- Sc2AlSb3 in P-6m2: SevenNet-l3i5 (machine-learned potential) (remark: without LO-TO splitting) maximum zone-center phonon frequency (no LO-TO splitting) 214 1/cm
- Ti2Pd3Ni3 in P63/mmc: PBE average volume per atom 13.5 Å^3/atom
- TiMoAl2 in P4/mmm: r2SCAN+rVV10 formation enthalpy -0.25 eV atom⁻¹
- Co3Pd2Ge2Si3 in Cmmm, keeping the Ru3Pd2Ge2Si3 lattice: PBEsol (remark: doubtful) density of states N(E) averaged over approximately E_F ± 0.2 eV 0.722 states/eV per atom
- RuCoNi2Al5 in Pmm2, 16 GPa: PBEsol lattice parameter a 3.879 Å, unit-cell edge length b 3.984 Å, c-axis lattice parameter 7.780 Å, density 5.694 g cm⁻³, mean nearest-neighbour distance 2.318 Å, shortest center-to-vertex distance in the Ru coordination polyhedron 2.349 Å
- Mg2CdZnO4 in Pm, +3.38% [001]/[010] shear strain: PBEsol electron effective mass m* 0.22 m0
- NbV3Ni2B in Fd-3m: PBE formation enthalpy -0.13 eV atom⁻¹
- Ge5Si3 in Cm, -3% uniaxial strain parallel to [010]: AM05 average volume per atom 21.6 Å^3/atom
- TaNbB2 in P21/m, P21/m order with 60% unlike pairs: PET-OMat-S (machine-learned potential) energy relative to the ordered Amm2 structure 0.784 meV atom⁻¹
- HfZrO4 (hafnium zirconate) in C2/m: PBE average volume per atom 14.9 Å^3/atom
- alpha-germanium(II) telluride in R3m: MACE-MPA-0 (machine-learned potential) average volume per atom 28.6 Å^3/atom [lab value: GeTe (Fm-3m): volume 26.81 Å³/atom (diffraction)]
- MgZnO2 in P3m1, ordered, space group P3m1, 25% unlike pairs: AM05 (remark: doubtful: it includes the strain energy of another functional's geometry) total energy with respect to the P3m1 configuration with 38% unlike-atom pairs 1.682 meV atom⁻¹